G0W0 with the Bethe-Salpeter equation (from r²SCAN) run on MgB4O7 (magnesium tetraborate) (space group P6122) finished: calculated optical energy gap from BSE on top of G0W0 = 10.01 eV, lowest direct exciton energy (G0W0+BSE) = 10.02 eV, calculated electron–hole binding energy counted in the optical gap E_opt = 0.74 eV
G0W0 with the Bethe-Salpeter equation (from r²SCAN) run on Tl2Ge2S5 (space group C2/c) finished: calculated optical energy gap from BSE on top of G0W0 = 3.24 eV, lowest direct exciton energy (G0W0+BSE) = 3.27 eV, calculated electron–hole binding energy counted in the optical gap E_opt = 0.26 eV [experiment: Tl2Ge2S5 (phase not stated): band gap 2.6 eV]
G0W0 with the Bethe-Salpeter equation (from r²SCAN) run on α-tin tungstate finished: calculated optical energy gap from BSE on top of G0W0 = 2.36 eV, lowest direct exciton energy (G0W0+BSE) = 2.39 eV, calculated electron–hole binding energy counted in the optical gap E_opt = 0.35 eV [experiment: band gap 1.7 eV (α (orthorhombic), indirect, approximate)]
G0W0 with the Bethe-Salpeter equation (from r²SCAN) run on tetragonal zirconia (remark: estimated for the indirect exciton, with the direct one at 5.77 eV) finished: calculated optical energy gap from BSE on top of G0W0 = 5.68 eV [experiment: band gap 5.8 eV (tetragonal)]
G0W0 with the Bethe-Salpeter equation (from r²SCAN) run on cubic perovskite cesium magnesium fluoride finished: calculated optical energy gap from BSE on top of G0W0 = 10.41 eV, lowest direct exciton energy (G0W0+BSE) = 10.41 eV, calculated electron–hole binding energy counted in the optical gap E_opt = 1.03 eV
G0W0 with the Bethe-Salpeter equation (from r²SCAN) run on fergusonite yttrium niobate (space group C2/c) (remark: estimated for the indirect exciton, with the direct one at 4.95 eV) finished: calculated optical energy gap from BSE on top of G0W0 = 4.82 eV [experiment: band gap 4.56 eV (monoclinic fergusonite, powder, 300 K, diffuse reflectance)]
G0W0 with the Bethe-Salpeter equation (from r²SCAN) run on C14H6N6Se (space group P-1) finished: calculated optical energy gap from BSE on top of G0W0 = 1.22 eV, lowest direct exciton energy (G0W0+BSE) = 1.24 eV, calculated electron–hole binding energy counted in the optical gap E_opt = 0.53 eV
G0W0 with the Bethe-Salpeter equation (from r²SCAN) run on Cs5GeO3(NH)(NH2) (space group P1) (remark: estimated for the indirect exciton, with the direct one at 3.69 eV) finished: calculated optical energy gap from BSE on top of G0W0 = 3.55 eV
G0W0 with the Bethe-Salpeter equation (from r²SCAN) run on Rb3K(BF4)4 (space group P-4m2) finished: calculated optical energy gap from BSE on top of G0W0 = 11.53 eV, calculated electron–hole binding energy counted in the optical gap E_opt = 1.76 eV
G0W0 with the Bethe-Salpeter equation (from r²SCAN) run on delta-aluminum oxyhydroxide (space group Pmn21) finished: calculated optical energy gap from BSE on top of G0W0 = 8.89 eV, lowest direct exciton energy (G0W0+BSE) = 8.90 eV, calculated electron–hole binding energy counted in the optical gap E_opt = 0.51 eV
G0W0 with the Bethe-Salpeter equation (from r²SCAN) run on NaScGeS4 (space group Pnma) finished: calculated optical energy gap from BSE on top of G0W0 = 2.87 eV, lowest direct exciton energy (G0W0+BSE) = 2.93 eV, calculated electron–hole binding energy counted in the optical gap E_opt = 0.25 eV
G0W0 with the Bethe-Salpeter equation (from r²SCAN) run on C26H26O2N10S14 (space group P-1) (remark: estimated for the indirect exciton, with the direct one at 2.55 eV) finished: calculated optical energy gap from BSE on top of G0W0 = 2.34 eV
G0W0 with the Bethe-Salpeter equation (from r²SCAN) run on α-magnesium sulfate (remark: estimated for the indirect exciton, with the direct one at 8.85 eV) finished: calculated optical energy gap from BSE on top of G0W0 = 8.75 eV
G0W0 with the Bethe-Salpeter equation (from r²SCAN) run on Mg2AlNbO6 (space group R3) (remark: estimated for the indirect exciton, with the direct one at 4.97 eV) finished: calculated optical energy gap from BSE on top of G0W0 = 4.76 eV
G0W0 with the Wannier-Mott model (from r²SCAN) run on InGaS3 (space group Cmc21) (remark: estimated for the indirect exciton, with the direct one at 3.09 eV, and with the binding by the Wannier-Mott model) finished: calculated optical energy gap from BSE on top of G0W0 = 2.94 eV [experiment: InGaS3 (P61): band gap 2.73 eV (imaging spectroscopic ellipsometry)]
G0W0 with the Bethe-Salpeter equation (from r²SCAN) run on Li2SiO3 (lithium metasilicate) (space group Cmc21) (remark: estimated for the indirect exciton, with the direct one at 8.12 eV) finished: calculated optical energy gap from BSE on top of G0W0 = 7.76 eV